Simulation summary

Calculations on rock-salt EuS (-0.8% uniaxial strain parallel to [111]) with GGA-PBE yield a lattice parameter a of 5.828 Å, a mass density of 6.175 g/cm3, a mean nearest-neighbor separation of 2.914 Å, a d_min(Eu–first shell) of 2.914 Å, a maximum distance from Eu to its first-shell neighbors of 2.914 Å and a mean ε_trans of 0.217 %. In the lab, unstrained EuS (NaCl type, Fm-3m) shows a = 5.96 Å. In the lab, unstrained EuS (cubic, Fm-3m) shows a density of 5.7 g/cm³.

Calculations on Ti2LaNaO6 (Amm2) with GGA-PBE yield a lattice parameter a of 7.856 Å, a b of 5.515 Å, a unit-cell parameter c of 5.531 Å, a mass density of 4.901 g/cm3, a mean nearest-neighbor separation of 2.052 Å and a d_min(Ti–first shell) of 1.893 Å.

With GGA-PBEsol, we obtain for ordered Ge0.4375Si0.5625 (Pm) ((010) biaxial strain, ε = -1.2%) a lattice parameter a of 7.743 Å, a b of 3.947 Å, a unit-cell parameter c of 11.61 Å, a mass density of 3.778 g/cm3, a mean nearest-neighbor separation of 2.360 Å and a d_min(Ge–first shell) of 2.373 Å.

Calculations on Mo2S2SeTe (P3m1) with rev-vdW-DF2 yield a lattice parameter a of 3.294 Å, a unit-cell parameter c of 13.00 Å, a mass density of 6.288 g/cm3, a mean nearest-neighbor separation of 2.495 Å, a d_min(Se–first shell) of 2.542 Å and a maximum distance from Se to its first-shell neighbors of 2.542 Å.

Calculations on SnLiSr (P63/mmc) ((0001) biaxial strain, ε = +1.5%) with GGA-PBEsol yield a lattice parameter a of 5.139 Å, a unit-cell parameter c of 14.69 Å, a mass density of 4.216 g/cm3, a mean nearest-neighbor separation of 3.127 Å, a d_min(Li–first shell) of 2.977 Å and a maximum distance from Li to its first-shell neighbors of 2.977 Å.

With r²SCAN, we obtain for ordered Ta0.125Nb0.875N (Pmm2) (+4.5% uniaxial strain parallel to [010]) a lattice parameter a of 2.944 Å, a b of 5.843 Å, a unit-cell parameter c of 10.20 Å, a mass density of 8.929 g/cm3, a mean nearest-neighbor separation of 2.236 Å and a d_min(Ta–first shell) of 2.224 Å.

With GGA-PBEsol, we obtain for ZnCu6Ge (P-6m2) (+2% uniaxial strain parallel to [0001]) a lattice parameter a of 5.122 Å, a unit-cell parameter c of 4.265 Å, a mass density of 8.896 g/cm3, a mean nearest-neighbor separation of 2.546 Å, a d_min(Ge–first shell) of 2.561 Å and a maximum distance from Ge to its first-shell neighbors of 2.605 Å.

Calculations on CoCd2MgO4 (Cm) (-3% uniaxial strain parallel to [001]) with GGA-PBEsol yield a lattice parameter a of 5.912 Å, a b of 3.415 Å, a unit-cell parameter c of 10.81 Å, a mass density of 5.663 g/cm3, a mean nearest-neighbor separation of 2.013 Å and a d_min(Cd–first shell) of 2.140 Å.

With GGA-PBE, we obtain for CaCu5-type Co5La (P6/mmm) ((0001) biaxial strain, ε = -1%) a lattice parameter a of 4.986 Å, a unit-cell parameter c of 3.996 Å, a mass density of 8.371 g/cm3, a mean nearest-neighbor separation of 2.532 Å, a d_min(Co–first shell) of 2.462 Å and a maximum distance from Co to its first-shell neighbors of 2.493 Å. In experiments on unstrained Co5La (CaCu5 type, P6/mmm), the density is 8 g/cm³. In experiments on unstrained Co5La (P6/mmm), a = 5.109, c = 3.97 Å (diffraction).

Calculations on GaBi2ScO6 (R3) (-1% uniaxial strain parallel to [0001]) with GGA-PBEsol yield a lattice parameter a of 5.625 Å, a unit-cell parameter c of 13.88 Å, a mass density of 8.235 g/cm3, a mean nearest-neighbor separation of 2.061 Å, a d_min(Bi–first shell) of 2.315 Å and a maximum distance from Bi to its first-shell neighbors of 2.478 Å.

Calculations on Tl3Br2I (P-6m2) (+0.5% uniaxial strain parallel to [0001]) with GGA-PBEsol yield a lattice parameter a of 4.522 Å, a unit-cell parameter c of 12.43 Å, a mass density of 6.791 g/cm3, a mean nearest-neighbor separation of 3.305 Å, a d_min(Tl–first shell) of 3.277 Å and a maximum distance from Tl to its first-shell neighbors of 3.426 Å.

Calculations on BaTiO3 (Amm2) (+1% biaxial strain in the (001) plane) with GGA-PBEsol yield a lattice parameter a of 3.994 Å, a b of 5.711 Å, a unit-cell parameter c of 5.645 Å, a mass density of 6.015 g/cm3, a mean nearest-neighbor separation of 2.072 Å and a d_min(Ba–first shell) of 2.741 Å. In experiments on BaTiO3 (Amm2), a = 3.99, b = 5.669, c = 5.682 Å (diffraction, on the paper's own axes). In experiments on unstrained BaTiO3 (perovskite type), the density is 6.039 g/cm³ (X-ray cell volume).

With r²SCAN, we obtain for ZrHfSiGe (Pm) ((001) biaxial strain, ε = -2%) a lattice parameter a of 5.214 Å, a b of 3.707 Å, a unit-cell parameter c of 7.655 Å, a mass density of 8.832 g/cm3, a mean nearest-neighbor separation of 2.580 Å and a d_min(Zr–first shell) of 2.675 Å.

Calculations on AlGa2N3 (P3m1) (P3m1 ordering, 33% unlike pairs) with LDA yield a lattice parameter a of 3.130 Å, a unit-cell parameter c of 15.24 Å, a mass density of 5.352 g/cm3 and a mean nearest-neighbor separation of 1.902 Å.

Calculations on Ca2SnTeO6 (C2/m) (+0.5% biaxial strain in the (001) plane) with GGA-PBE yield a lattice parameter a of 10.03 Å, a b of 5.870 Å, a unit-cell parameter c of 5.745 Å, a mass density of 5.059 g/cm3, a mean nearest-neighbor separation of 2.159 Å and a d_min(Sn–first shell) of 2.098 Å.

With GGA-PBE, we obtain for CuLiCl2 (P3m1) a lattice parameter a of 3.877 Å, a unit-cell parameter c of 6.271 Å, a mass density of 2.876 g/cm3 and a mean nearest-neighbor separation of 2.356 Å.

With GGA-PBE, we obtain for Zr6CN3 (R3) (+2.25% uniaxial strain along [0001]) a lattice parameter a of 5.650 Å, a unit-cell parameter c of 16.19 Å, a mass density of 6.694 g/cm3, a mean nearest-neighbor separation of 2.287 Å, a d_min(Zr–first shell) of 2.281 Å and a maximum distance from Zr to its first-shell neighbors of 2.334 Å.

With r²SCAN, we obtain for GaInS3 (C2/m) ((001) biaxial strain, ε = +1%) a lattice parameter a of 16.63 Å, a b of 3.811 Å, a unit-cell parameter c of 7.153 Å, a mass density of 4.207 g/cm3, a mean nearest-neighbor separation of 2.343 Å and a d_min(In–first shell) of 2.561 Å.

Calculations on MoW3S7Se (P3m1) ((0001) biaxial strain, ε = +2%) with PBE+D3(BJ) yield a lattice parameter a of 3.231 Å, a unit-cell parameter c of 24.25 Å, a mass density of 7.200 g/cm3, a mean nearest-neighbor separation of 2.430 Å, a d_min(W–first shell) of 2.416 Å and a maximum distance from W to its first-shell neighbors of 2.532 Å.

With GGA-PBE, we obtain for Mn7Hf4Si6 (Im-3m) a lattice parameter a of 7.870 Å.

With rev-vdW-DF2, we obtain for Mo3WSe6Te2 (P3m1) a lattice parameter a of 3.359 Å, a unit-cell parameter c of 26.62 Å, a mass density of 7.664 g/cm3 and a mean nearest-neighbor separation of 2.577 Å.

With GGA-PBE, we obtain for MgScYO4 (Aem2) (at 12 GPa) a lattice parameter a of 5.387 Å, a b of 5.233 Å, a unit-cell parameter c of 11.02 Å, a mass density of 4.749 g/cm3, a mean nearest-neighbor separation of 1.970 Å and a d_min(O–first shell) of 1.924 Å.

Calculations on ordered InP0.5As0.5 (P-4m2) with LDA yield a lattice parameter a of 4.197 Å, a unit-cell parameter c of 5.930 Å, a mass density of 5.335 g/cm3, a mean nearest-neighbor separation of 2.556 Å, a d_min(In–first shell) of 2.542 Å and a maximum distance from In to its first-shell neighbors of 2.597 Å.

With r²SCAN, we obtain for IrRu2VO8 (Imm2) (under an applied pressure of 10 GPa) a lattice parameter a of 6.288 Å, a b of 6.334 Å, a unit-cell parameter c of 6.006 Å, a mass density of 7.959 g/cm3, a mean nearest-neighbor separation of 1.891 Å and an avg. NN distance at the V site (6 neighbors) of 1.889 Å.

Calculations on η-Hf3N2 (R-3m) with GGA-PBE yield a lattice parameter a of 3.218 Å, a unit-cell parameter c of 23.33 Å, a mass density of 13.41 g/cm3 and a mean nearest-neighbor separation of 2.272 Å. As measured, it has a = 3.206, c = 23.26 Å (ε, X-ray powder diffraction).

With GGA-PBE, we obtain for Fe5La3PrSb8 (Amm2) a lattice parameter a of 6.205 Å, a b of 6.232 Å and a unit-cell parameter c of 21.21 Å.

Calculations on a 2D form of ordered Sn0.75Ge0.25S2 (+3% uniaxial strain along the shortest lattice vector) with GGA-PBEsol yield a lattice parameter a of 3.688 Å, a b of 12.32 Å, a mean nearest-neighbor separation of 2.497 Å, a vertical distance between the top and bottom atoms of 3.017 Å, a d_min(S–first shell) of 2.381 Å and a maximum distance from S to its first-shell neighbors of 2.582 Å.

Calculations on monoclinic AgSbS2 (C2/c) (-0.75% uniaxial strain parallel to [001]) with r²SCAN yield a lattice parameter a of 12.81 Å, a b of 4.632 Å, a unit-cell parameter c of 13.16 Å, a mass density of 5.053 g/cm3, a mean nearest-neighbor separation of 2.455 Å and a d_min(Ag–first shell) of 2.389 Å. Measurements on AgSbS2 (C2/c) find a = 12.859, c = 13.227 Å (295 K, powder XRD, on the paper's own axes). Measurements on unstrained AgSbS2 (miargyrite, C2/c) find a density of 5.29 g/cm³ (X-ray density from unit cell).

Calculations on Al2BiLuO6 (Fm-3m) (under an applied pressure of 6 GPa) with GGA-PBEsol yield a lattice parameter a of 7.333 Å, a mass density of 8.993 g/cm3, a mean nearest-neighbor separation of 1.985 Å, a d_min(Al–first shell) of 1.833 Å, a maximum distance from Al to its first-shell neighbors of 1.833 Å and a dilatation ΔV/V of -2.628 %.

With GGA-PBE, we obtain for beta-FeB a lattice parameter a of 5.413 Å, a b of 2.945 Å, a unit-cell parameter c of 3.995 Å, a mass density of 6.951 g/cm3 and a mean nearest-neighbor separation of 1.965 Å. When it is measured, a = 5.51, b = 2.95, c = 4.06 Å (powder, room-temperature XRD, on the paper's own axes) and the density is 6.73 g/cm³ (orthorhombic).

Calculations on Mo6WC7 (Cm) ((100) biaxial strain, ε = +1%) with GGA-PBE yield a lattice parameter a of 7.551 Å, a b of 2.946 Å, a unit-cell parameter c of 13.34 Å, a mass density of 9.446 g/cm3, a mean nearest-neighbor separation of 2.192 Å and a d_min(W–first shell) of 2.188 Å.

Calculations on CuCsO2 (Cmcm) with GGA-PBEsol yield a lattice parameter a of 5.260 Å, a b of 11.99 Å, a unit-cell parameter c of 5.451 Å, a mass density of 4.415 g/cm3 and a mean nearest-neighbor separation of 2.097 Å. When it is measured, a = 5.22, b = 12.19, c = 5.43 Å (diffraction, on the paper's own axes).